First-principles data

According to DFT-r2SCAN, Y2PtAl3 (R-3m) has a volume per atom of 19.3 Å³ per atom.
At the DFT-r2SCAN level, SrPt2B (P6222) shows a volume per atom of 17.4 Å³ per atom.
According to DFT-r2SCAN, Gd2Ti3Ge4 (Pnma) has a volume per atom of 19.1 Å³ per atom.
At the DFT-r2SCAN level, NaPr(SeO4)2 (P-1) shows a volume per atom of 14.3 Å³ per atom.
According to DFT-r2SCAN, CdSiAs2 (P-4m2) has a volume per atom of 24.0 Å³ per atom.
According to r2SCAN+rVV10, Cs2Li2P2S6 (C2/m) has a volume per atom of 26.9 Å³ per atom.
According to DFT-r2SCAN, Ag2BiZnF8 (P2/m) has a volume per atom of 14.1 Å³ per atom.
According to DFT-r2SCAN, Y2Ni3IrP4 (P-4m2) has a volume per atom of 14.6 Å³ per atom.
At the DFT-r2SCAN level, Fe2Rh3 (P-3m1) shows a volume per atom of 13.6 Å³ per atom.
According to r2SCAN+rVV10, C7H9ClN4O (P-1) has a volume per atom of 9.2 Å³ per atom. Measurements on it find a volume of 9.96 Å³/atom (298 K, diffraction).
At the DFT-r2SCAN level, Pt9Sn2Bi (P4/mmm) shows a volume per atom of 16.8 Å³ per atom.
At the r2SCAN+rVV10 level, Cs3SnCl7 (P4/mbm) shows a volume per atom of 33.0 Å³ per atom.
At the r2SCAN+rVV10 level, Li2PmTbTe4 (P2/m) shows a volume per atom of 29.1 Å³ per atom.
At the DFT-r2SCAN level, RbPuMo2O8 (P-3m1) shows a volume per atom of 20.4 Å³ per atom.
According to DFT-r2SCAN, Y3NiB7 (Cmcm) has a volume per atom of 11.5 Å³ per atom.
At the DFT-r2SCAN level, ScGeNbO6 (P42nm) shows a volume per atom of 11.0 Å³ per atom.
At the r2SCAN+rVV10 level, BaAl2Te4 (P4/nbm) shows a volume per atom of 35.0 Å³ per atom. Experiment gives it a volume of 34.77 Å³/atom (diffraction).
According to r2SCAN+U, CsAgPuCl6 (P-31c) has a volume per atom of 36.4 Å³ per atom.
According to r2SCAN+U, La2MnO6 (C2/c) has a volume per atom of 14.2 Å³ per atom.
According to DFT-r2SCAN, Ca6RuN5 (Cmcm) has a volume per atom of 17.5 Å³ per atom.
According to DFT-r2SCAN, Y2RhZn (Amm2) has a volume per atom of 22.3 Å³ per atom.
According to DFT-r2SCAN, ordered MgGa4.5Al0.5 (P4/mmm) has a volume per atom of 17.6 Å³ per atom.
At the DFT-r2SCAN level, Hf6Ru5Rh (Immm) shows a volume per atom of 16.9 Å³ per atom.
According to DFT-r2SCAN, NiIr3Ga4 (I4/mmm) has a volume per atom of 13.6 Å³ per atom.
According to r2SCAN+rVV10, SnTa2Te4 (P21/c) has a volume per atom of 28.0 Å³ per atom.
At the r2SCAN+rVV10 level, CeYH2Cl4 (P-6m2) shows a volume per atom of 20.7 Å³ per atom.
At the DFT-r2SCAN level, ScTiNi2H6 (Amm2) shows a volume per atom of 7.2 Å³ per atom.
According to DFT-r2SCAN, Y3Mg3Pd2Au (P-62m) has a volume per atom of 22.0 Å³ per atom.
According to DFT-r2SCAN, Ca2MgCu2 (Immm) has a volume per atom of 22.9 Å³ per atom.
According to DFT-r2SCAN, Ti5AlSb3 (P63/mcm) has a volume per atom of 17.9 Å³ per atom.
At the DFT-r2SCAN level, MoPt2Ag (P4/mmm) shows a volume per atom of 15.7 Å³ per atom.
At the r2SCAN+rVV10 level, TaSeAt (F-43m) shows a volume per atom of 27.4 Å³ per atom.